* calcium difluoride in Fm$\bar{3}$m, cubic: GGA-PBE cell volume per atom 14 Å³ per atom [experiment: volume = 13.50 Å³/atom (100 K, diffraction)]
* Co$_{2}$AgAu in P$\bar{6}$m2, hexagonal, +0.75% strain applied along the [1$\bar{1}$00] axis: MACE-MPA-0 (machine-learned potential) cell volume per atom 15 Å³ per atom
* lithium metatantalate in R$\bar{3}$c, rhombohedral: SevenNet-0 (machine-learned potential) cell volume per atom 11 Å³ per atom [experiment: LiTaO3 (R3c): volume = 10.56 Å³/atom (diffraction)]
* TaIrO$_{4}$ in P2$_{1}$/c, monoclinic: MACE-MPA-0 (machine-learned potential) cell volume per atom 11 Å³ per atom
* FeMnNi in Fmm2, orthorhombic: PET-OMat-S (machine-learned potential) cell volume per atom 11 Å³ per atom
* Fe5Co3 in C2/m, +1.2% biaxial strain in the (001) plane: GGA-PBEsol cell volume per atom 11 Å³ per atom
* ruthenium monosilicide in P6$_{3}$/mmc, hexagonal, starting from the NiAs-type structure: GGA-PBEsol cell volume per atom 14 Å³ per atom
* magnesium hafnium phosphide (MgHfP₂) in R3̄m: DFT-LDA cell volume per atom 18 Å³ per atom